Computed values

Na₂In₂AsP (P1̄, #2) by PBEsol (remark: doubtful) => ε(0) 19
Sr₄MgIn₃ (R3̄m, #166) by r2SCAN+SOC (remark: doubtful: it includes the strain energy of another functional's geometry) => ΔH_f -0.4 eV per atom
Hf₂Al (I4/mcm, #140) by PBEsol => D(E) averaged from about 0.2 eV below to about 0.2 eV above E_F 1.042 states/eV per atom
LiC12 (P6/mmm), sheet, 2 layers by rev-vdW-DF2 (remark: doubtful) => E_vac − E_F 3.5 eV
Ba₂AuGa₃Ge₄ (P4̄m2, #115) by PBEsol => D(E) averaged from about 0.4 eV below to about 0.4 eV above E_F 0.337 states/eV per atom
V₉MoW (Cm, #8) by PBEsol => D(E) averaged from about 0.4 eV below to about 0.4 eV above E_F 1.366 states/eV per atom, excess enthalpy over a mechanical mixture of C2/m V₉Mo₂ and C2/m V₉W₂ 0.838 meV per atom
Nb₅AlSn₂ (C2/c, #15) by r2SCAN+SOC (remark: doubtful: the cells may differ in a second way, such as a distortion that only some of them made, so their differences needn't come from the stated change) => D(E) averaged from about 0.4 eV below to about 0.4 eV above E_F 0.581 states/eV per atom
Na₂FeBr₄ (Cmmm, #65) by r2SCAN => largest atomic spin magnetic moment 3.632 Bohr magnetons
aluminum monoxycarbide (P4̄m2, #115) by r2SCAN+D3(BJ)-ATM => calculated width of the largest electronic gap close to E_F 1.436 eV, calculated gap between the highest occupied and lowest unoccupied levels 1.436 eV
Na₅Cl₄Br(010) slab (C2/m, #12), slab thickness = 4.0 Å by HISS => IP 7.7 eV
ZrTi₄Ir(010) slab (C2/m, #12), slab thickness = 4.5 Å by r2SCAN => E_surf 1.9 J/m^2
ScFe₄Ga (F4̄3m, #216), copper at the iron position, 1 in every 16 substituted by SevenNet-0 (machine-learned potential) => substitutional energy 0.3 eV
Ag₈Cu(0001) slab (P3̄1m, #162), slab thickness = 13.9 Å by r2SCAN => mean nearest-neighbour (NN) spacing 2.822 Å, slab thickness between the outermost nuclei 11.58 Å, minimum distance between any two atoms 2.814 Å
CoCuIn (Cmcm, #63) by PBEsol => lattice parameter along the a axis 4.031 Å, b-axis lattice constant 8.492 Å, unit-cell parameter c 4.984 Å
Zr₂NiGe₂ (C2/m, #12) by PBEsol => D(E) averaged from about 0.4 eV below to about 0.4 eV above E_F 0.522 states/eV per atom
La4CoCl5 (C2/m), (100) surface, 16.0 Å film by BLYP (remark: doubtful: it includes the strain energy of another functional's geometry) => E_surf 0.0 J/m^2
Y₂Fe₃Si(101̄0) slab (P6₃/mmc, #194), slab thickness = 13.2 Å by r2SCAN => D(E) averaged from about 0.2 eV below to about 0.2 eV above E_F 0.744 states/eV per atom, spin polarization near the Fermi level -59.31 %
Ca₂ScAl₂Se₆ (C2, #5) by r2SCAN => D(E) averaged from about 0.4 eV below to about 0.4 eV above E_F 0.326 states/eV per atom, modulus of rigidity (Hill average) 32.57 GPa, VRH Young's modulus 80.84 GPa, excess enthalpy over a mechanical mixture of C2/m Ca₂Sc₃Se₆ and C2/m Ca₂Al₃Se₆ 6.252 meV per atom, VRH Poisson's ratio 0.241, isotropic aggregate V_P 4.796 km/s
Ag2CdSiS4 (Pmn21), Hg substituting for Cd, 1 in 4 by HSE06 => substitutional energy 1.1 eV
Cu₂CdGeS₃Te (Cm, #8), palladium at the copper position, 1 in every 8 substituted by PET-OMat-S (machine-learned potential) => substitutional energy 0.5 eV
MgMn₂O₈, tungsten at the manganese position in a sheet, 1 in every 6 substituted by r2SCAN+rVV10 (remark: doubtful: the run may have ended in a false, metastable or unconverged electronic or spin state) => E_vac − E_F 8.7 eV
Pd₂F₅ (P1̄, #2), sulfur at the fluorine position (site 2 of 3), 1 in every 20 substituted by AM05 (remark: doubtful: it includes the strain energy of another functional's geometry) => substitutional energy 1.8 eV
fluorite-type PtGa₂ (Fm3̄m, #225) by PBEsol => cell volume per atom 17 Å³ per atom [expt.: volume = 17.21 Å³/atom (diffraction)]
cubic perovskite BaNbO₃ (Pm3̄m, #221), calcium at the barium position, 1 in every 8 substituted by PBEsol+DMFT => largest local d moment surviving at long times in the paramagnet 0.193 Bohr magnetons, largest instantaneous d-shell magnetic moment 1.486 Bohr magnetons